Simulation summary

| Formula | Symmetry | Case | experiment | Method | Remark | Calculated smallest direct gap [eV] |
|---|---|---|---|---|---|---|
| (101) tetragonal LaAuO surface | P4/nmm | t_film = 3.5 Å | - | HSE06 | - | 2.281 |
| (110) monoclinic Ca₂Ti₂SnO₈ surface | C2/m | t_film = 5.3 Å | - | PBEsol | - | 3.316 |
| In₄P₃As | - | film, in (11-20) orientation,, ≈10-Å-thick layer, film plane {110} in the underlying cubic frame | - | HSEsol | - | 1.656 |
| rhombohedral FrKI₂ | R-3m | - | - | HISS+SOC | - | 4.552 |
| cubic Fr₂RbLuF₆ | Fm-3m | - | - | r2SCAN+D3(BJ)-ATM | - | 5.687 |
| (010) monoclinic Cd₂Hg₃STe₄ surface | Cm | t_film = 4.5 Å | - | HSE06 | - | 2.283 |
| CsPSSe2 | Immm | (110) surface, 5.7 Å film | - | HISS | - | 3.155 |
| (010) monoclinic BaCuBiSe₃ surface | P2₁/m | t_film = 10.4 Å | - | PBEsol | - | 0.847 |
| Cd3ZnS3Te | P3m1 | - | - | HSE06 | - | 0.619 |
| rhombohedral HgAsP | R3m | - | - | HSE06 | doubtful | 1.380 |
| (001) monoclinic Tl₂HgBr₄ surface | C2/m | t_film = 7.7 Å | - | TASK | - | 3.449 |
| tetragonal Rb₂PdH₄ | P4₂/mnm | - | - | r2SCAN | - | 3.316 |
| tetragonal AlHfNbO₆ | P4₂nm | - | - | GW (G0W0@r2SCAN) | - | 4.160 |
| (010) monoclinic RbBr₂Cl surface | Cm | t_film = 5.1 Å | - | HSE06 | - | 3.681 |
| ZrSe2 | P-6m2 | sheet, 1 layer | bulk ZrSe2 (P-3m1): smallest direct gap 1.61 eV | HSE06+D3 | - | 1.913 |
| CdZnSe2 | Pmn21 | - | CdZnSe2 (alloy, F-43m): band gap 2.1 eV (experimental value quoted from Adachi's 2009 compilation) | rev-vdW-DF2 | - | 0.636 |
| RbScS2 | R-3m | - | - | HISS | - | 4.240 |
| SnGeSe4 | C2/c | sheet, 1 layer | - | HSE06+D3 | - | 1.167 |
| orthorhombic magnesium ditelluride (MgTe₂) | Pnnm | (010) facet, t_film = 7.0 Å | - | PBEsol | - | 0.718 |
| wurtsalt ZnZrN2 | P3m1 | (11-20) surface, 8.2 Å film | - | HISS | - | 3.660 |
| tetragonal B₄CO₄ | I-4 | - | - | r2SCAN | - | 6.415 |
| Cs2PbBr4 | C2/m | (100) surface, 12.5 Å film | - | LDA | - | 2.989 |
| Cd3Zn2Te5 | Cm | (010) surface, 8.9 Å film | Zn0.40Cd0.60Te (alloy, F-43m): band gap 1.84 eV (film, 4.5 K, exciton photoluminescence plus binding energy) | HSE06 | - | 2.347 |
| Li4BaBi2 | R-3m | (10-11) surface, 12.4 Å film | - | LDA | - | 0.824 |